Computed values

C₄H₄GaI₃N₂ (P1̄, No. 2); r2SCAN+D3(BJ); unit-cell parameter a: 7.197 angstrom; lattice parameter b: 9.366 angstrom; cell parameter along the c axis: 9.436 angstrom; crystal density: 3.229 g/cc; mean nearest-neighbor separation: 1.495 angstrom; shortest N–X distance (X in the first shell): 1.331 angstrom; vs observed: a = 7.149, b = 9.399, c = 9.517 Å (single crystal, 123 K, single-crystal X-ray diffraction, on the paper's own axes)
LaSc₃As₄Se₄ (Pm, No. 6); HSE06 hybrid DFT; unit-cell parameter a: 7.072 angstrom; lattice parameter b: 3.776 angstrom; cell parameter along the c axis: 9.462 angstrom; crystal density: 5.845 g/cc; mean nearest-neighbor separation: 2.715 angstrom; conventional unit-cell parameter β: 90.47 deg
ZrO₃ (Cmcm, No. 63), under 4.5 GPa pressure; r2SCAN+D3(BJ); unit-cell parameter a: 3.971 angstrom; lattice parameter b: 13.84 angstrom; cell parameter along the c axis: 3.264 angstrom; crystal density: 5.156 g/cc; mean nearest-neighbor separation: 1.822 angstrom; O-site bond distance averaged over the first neighbor shell: 1.954 angstrom
ordered CeSeBr₀.₅Cl₀.₅ (P4̄m2, No. 115), uniaxially strained by -2% along [001]; DFT (PBEsol); unit-cell parameter a: 4.345 angstrom; cell parameter along the c axis: 7.629 angstrom; crystal density: 6.380 g/cc; mean nearest-neighbor separation: 2.910 angstrom; shortest Se–X distance (X in the first shell): 2.874 angstrom; longest Se bond length in the first coordination shell: 3.783 angstrom